C6H4N2O6 (P21/c): calculated and measured properties

### Volume
| source | value | notes |
|---|---|---|
| experiment | 10.29 Å³/atom | 293 K, diffraction |
| r2SCAN+rVV10 | 9.6 Å³/atom | calculated |